3R-MoSe2 in R3m, uniaxial strain ∥ [11-20]: -0.75%
functional: GFN1-xTB (tight binding)
total energy per atom referenced to zero strain: 0.409 meV/atom
stress along the uniaxial loading direction (positive for tension): -0.888 GPa

Zr3N4 in R-3m, -1.6% biaxial strain in the (0001) plane
functional: DFT (r2SCAN)
lowest Γ-point phonon frequency excluding acoustic modes (imaginary reported as negative): 87.38 cm^-1
isotropic average of the lattice thermal conductivity tensor at 300 K: 10.64 W/m·K
κ_L perpendicular to c at 300 K: 12.09 W/m·K
κ_ph ∥ c at 300 K: 7.720 W/m·K
isotopically pure lattice thermal conductivity κ_pure at 300 K, averaged over x, y and z: 10.80 W/m·K

Sr2ScNbO6 in R-3
functional: hybrid DFT (HSE06)
volume: 13.0 Å3/atom

BaSiCl6 in Fm-3m
functional: DFT (PBEsol)
VRH Poisson's ratio: 0.361

InSbS3 in Cmc2_1
functional: HSE06+D3(BJ)
m_e*: 0.30 mₑ

TiAl in Fd-3m
functional: DFT (PBEsol)
remark: without LO-TO splitting
top zone-centre optical mode: 298 cm^-1

Ga4N3As in P3m1, +1.5% biaxial strain in the (10-10) plane
functional: r2SCAN+D3(BJ)-ATM
D(E) averaged from about 0.2 eV below to about 0.2 eV above E_F: 0.093 states/eV per atom
average of the two in-plane principal stresses (tension taken as positive): 3.776 GPa

La6IrO12 in R-3, +0.8% uniaxial strain along [0001]
functional: DFT (PBEsol)
maximum spin magnetic moment on a single atom: 1.297 μ_B
total energy per atom referenced to zero strain: 0.479 meV/atom
stress along the uniaxial loading direction (positive for tension): 1.227 GPa

Sn4Te4SSe3 in Cm
functional: rVV10
formation enthalpy: -0.20 eV per atom

V2Pd in P4/nmm, at p = 2 GPa
functional: hybrid DFT (HSE06)
remark: doubtful: the k-mesh, or the interpolation on it, may be too coarse
lowest Γ-point phonon frequency excluding acoustic modes (imaginary reported as negative): 76.39 cm^-1

Tl2CdZnF6 in P4/mmm, at p = 8 GPa
functional: hybrid DFT (HSE06)
calculated direct band gap: 5.161 eV

LaAlSi in P-6m2
functional: DFT (r2SCAN)
remark: without LO-TO splitting
top zone-centre optical mode: 420 cm^-1
measured: LaAlSi (body-centered tetragonal, LaPtGe-type, I41md): highest zone-centre phonon 422 cm⁻¹ (single crystal, 300 K, polarized Raman spectroscopy)

YTlPbI6 in P312
functional: hybrid DFT (HSE06)
formation enthalpy: -1.22 eV per atom

Li6TeO6 in R-3
functional: DFT (r2SCAN)
formation enthalpy: -1.91 eV per atom

Cr5Al4Si in P4/mmm
functional: DFT (r2SCAN)
elastic tensor component C13: 101.7 GPa
elastic tensor component C33: 222.5 GPa
elastic tensor component C44: 61.42 GPa
maximum spin magnetic moment on a single atom: 2.805 μ_B
VRH Poisson's ratio: 0.298
isotropic aggregate V_P: 6.806 km s⁻¹

MgAg2TiSe4 in I-4
functional: DFT-LDA
remark: doubtful
m_e*: 0.94 mₑ

Sr2N2Cl in C2/c, -1% biaxial strain in the (001) plane
functional: DFT (r2SCAN)
volume: 19.7 Å3/atom

Hf2CN in I4_1/amd
functional: hybrid DFT (HSE06)
remark: doubtful: it includes the strain energy of another functional's geometry
formation enthalpy: -1.50 eV per atom

La2FeZnO6 in R-3
functional: r2SCAN-L
maximum spin magnetic moment on a single atom: 1.701 μ_B

ilmenite-type CdSnO3, uniaxial strain ∥ [11-20]: +0.75%
functional: DFT (PBEsol)
total energy per atom referenced to zero strain: 0.379 meV/atom
stress along the uniaxial loading direction (positive for tension): 1.257 GPa

Mg6SeTe5 in R3
functional: hybrid DFT (HSE06)
calculated bandgap: 3.13 eV

In5PSb4 in R3m, +1.5% (0001) biaxial strain
functional: hybrid DFT (HSE06)
calculated bandgap: 0.00 eV

chalcopyrite AgGaS2, +1.5% (110) biaxial strain
functional: DFT (r2SCAN)
lowest Γ-point phonon frequency excluding acoustic modes (imaginary reported as negative): 35.39 cm^-1

Ni3Si in I4/mmm
functional: AM05
formation enthalpy: -0.52 eV per atom
measured: Ni3Si (L12, Pm-3m): formation enthalpy -148.5 kJ/mol